DFT results

Ba2CuO3 [Immm] by PBEsol+U, on the structure from r2SCAN+U, of the electrons alone, at long wavelengths → real part of the refractive index 2.864, birefringence 1.727
(001)-oriented intermetallic PrHg₆ surface [P4/mmm] by r2SCAN → surface energy σ 0.5 J/m2
Ca4NdO5 [C2/m] by r2SCAN, from the optical spectrum → Drude plasma frequency 2.95 eV
MgSnO₂F₂ [Pmma] by r2SCAN → theoretical density 5.05 g cm⁻³, cohesive energy per atom 4.88 eV atom⁻¹
ScMgNiGa₂Al₁₀ [P4mm], spin-orbit: if heavy by phonons alone in r2SCAN, at 300 K → phonon-limited electrical resistivity at room temperature (r2SCAN, including any spin-orbit correction) 9.65 micro-ohm cm, electronic mean free path ℓ at room temperature from r²SCAN, with any spin–orbit coupling correction included 14.9 nm
CrO(OH) [Pmn21] by r2SCAN+U → modulus of rigidity 115 GPa, E-modulus 286 GPa
intermetallic TiV₂ [P6/mmm] by r2SCAN (remark: the magnetic order is undecided) → net magnetic moment μ 0.2 Bohr magnetons per atom
intermetallic Mg₄RhPt [I422] by r2SCAN → heat of formation -0.6 eV atom⁻¹
hafnium tin sulfide (HfSnS₃) [P2₁/c] by r2SCAN+rVV10 → volume per atom 23 Å³/atom; vs lab value: HfSnS3 (Pnma): volume = 23.42 Å³/atom (diffraction)
Cs2AgNiO4 [Amm2], temperature: 300 by Boltzmann equation in the hybrid HSE06 (remark: without scattering by spins) → HSE06 lattice thermal conductivity κ_lat at room temperature, averaged over x, y and z 2.8 W/mK, lattice contribution to the thermal conductivity at room temperature, minimized over direction (Boltzmann equation, HSE06 hybrid functional) 0.63 W/mK, ratio of κ_L along the most conductive direction to that along the least conductive at room temperature (Boltzmann transport, HSE06) 10.91
Nb₃BN [R3̄] by r2SCAN → volume per atom 13 Å³/atom
intermetallic V₆W₃Zn [P4/mmm] by r2SCAN → compression modulus 195 GPa
AgGe₂As₃ [Cmc2₁], temperature: 300 by Boltzmann equation in PET-MAD, on a structure that the potential relaxed and DFT didn't → orientationally averaged κ_ph at room temperature from the BTE with MLIP force constants 4.14 W/mK, largest principal value of the lattice thermal conductivity tensor at room temperature (machine learning interatomic potential, phonon BTE) 4.58 W/mK, smallest eigenvalue of κ_lat (ML potential, phonon BTE, T = 300 K) 3.90 W/mK, MLIP-based Boltzmann-transport lattice thermal conductivity anisotropy (highest/lowest direction) at room temperature 1.18, average lattice thermal conductivity without isotope scattering at room temperature from the Boltzmann transport equation with a machine-learned interatomic potential 4.19 W/mK, average phonon linewidth as a percentage of frequency at room temperature from a BTE calculation with a machine learning potential (MLP) 1.51 %
ordered W₀.₅Mo₀.₅S₂ [P3̄m1], temperature: 300 by Boltzmann equation in r2SCAN+rVV10 → mean κ_lat at room temperature obtained by solving the phonon Boltzmann equation with r2SCAN force constants 102.57 W/mK, lattice thermal conductivity along the least conductive direction at room temperature (BTE, r2SCAN) 1.35 W/mK, κ_lat anisotropy (most conductive over least conductive direction) at room temperature in r2SCAN with a dispersion correction 113.9, r2SCAN+vdW average phonon linewidth-to-frequency ratio at room temperature 0.2 %, Wigner coherence term as a fraction of the total lattice thermal conductivity at room temperature (r2SCAN, Boltzmann transport) 0.12 %
aluminum bismuth antimonide (Al₅BiSb₄) [R3m], (112̄0) face by r2SCAN+rVV10 → ionization energy 5.0 eV
TlCu3In6SiTe13 [P1], (-111) surface by r2SCAN+rVV10 (remark: may be polar) → surface energy σ 0.4 J/m2
lithium iodide (LiI) [I4/mmm] by G0W0 from r2SCAN (with r2SCAN's spin-orbit coupling added) → calculated smallest direct gap from G0W0 with spin-orbit coupling 5.40 eV, calculated difference between the direct and fundamental band gaps (G0W0+SOC) 0.00 eV
SrLaNb₂O₃N₃ [Pmc2₁] by HSE06 → net magnetic moment μ 0.0 Bohr magnetons per atom
calcium lead sulfide (Ca₂PbS₃) [P3̄m1] by r2SCAN+rVV10 → effective mass of electrons 1.07 m_0
ordered CdSe₀.₂₅S₀.₇₅ [P4̄m2] by r2SCAN with spin-orbit coupling → energy separation between the valence-band maximum and the split-off band in r2SCAN 0.147 eV, spin splitting at the top of the valence band with the r2SCAN meta-GGA 0.000 meV, r2SCAN k-linear spin-splitting coefficient at the VBM 0.04 eV Å, r2SCAN Rashba fraction of the VBM spin texture 0.00 %, CBM spin splitting (r2SCAN) 0.000 meV
KSr₁₀GeSb₉ [Iba2], temperature: 300 by Boltzmann equation in PET-MAD, on a structure that the potential relaxed and DFT didn't → orientationally averaged κ_ph at room temperature from the BTE with MLIP force constants 0.41 W/mK, largest principal value of the lattice thermal conductivity tensor at room temperature (machine learning interatomic potential, phonon BTE) 0.42 W/mK, smallest eigenvalue of κ_lat (ML potential, phonon BTE, T = 300 K) 0.40 W/mK, MLIP-based Boltzmann-transport lattice thermal conductivity anisotropy (highest/lowest direction) at room temperature 1.04, average lattice thermal conductivity without isotope scattering at room temperature from the Boltzmann transport equation with a machine-learned interatomic potential 0.41 W/mK, average phonon linewidth as a percentage of frequency at room temperature from a BTE calculation with a machine learning potential (MLP) 3.56 %
barium rhodium tin oxide (BaRh₂SnO₆) [Cmcm] by HSE06 → calculated band gap 3.8 eV
copper silicide (CuSi₂) [Fm3̄m], spin-restricted by r2SCAN → theoretical density 4.50 g cm⁻³, cohesive energy per atom 4.16 eV atom⁻¹, density of states at the Fermi level 0.313 per eV per atom
MnRuAl3 [P4mm] by r2SCAN → heat of formation -0.5 eV atom⁻¹
Sc3Mg7N2 [P-3m1] by r2SCAN → compression modulus 62 GPa
Ca₂GeN₂ [P4₂/mbc] by G0W0 from r2SCAN → G0W0/r2SCAN relative band narrowing at E_F -10 %, occupied bandwidth from G₀W₀ on top of r²SCAN 5.09 eV, Fermi-level renormalisation factor Z from single-shot GW on r²SCAN 0.71
Sr2MgTeO6 [C2/m], (112) surface by r2SCAN → surface energy σ 1.4 J/m2
vanadium tungsten iron boride (V₂W₂FeB₄) [C2/m], gap: HSE06 by Meep, on r2SCAN → mask-induced best-focus difference between two pitches 6.2 nm, dense-line contrast of the mask 94.5 %
Fe2CoCuBe4 [P4/mmm] by phonons alone in PBEsol, with the spins held in order, at 300 K → electron-phonon resistivity ρ_e-ph at room temperature 20.05 micro-ohm cm, phonon-limited electron mean free path at room temperature 6.8 nm
Zn₃InGe₄O₁₂ [R3] by r2SCAN, for the best-conducting or the mean polarisation → photon energy at which the interband ε_2 reaches 1 for the best-conducting or the mean polarization 1.15 eV, energy of the lowest-lying plasmon mode for the most conducting or the mean polarization 1.35 eV
intermetallic CoNi₂Pd [P4/mmm] by r2SCAN → maximum local moment m_max 2.12 μB, spontaneous magnetization 0.96 T, modulus of the electron spin polarization P(E_F) 72 %, ferromagnetic stabilization energy relative to the lowest competing magnetic order 85 meV per magnetic atom
Sr2Y4Bi3O4Te [P4/mmm] by r2SCAN → volume per atom 24 Å³/atom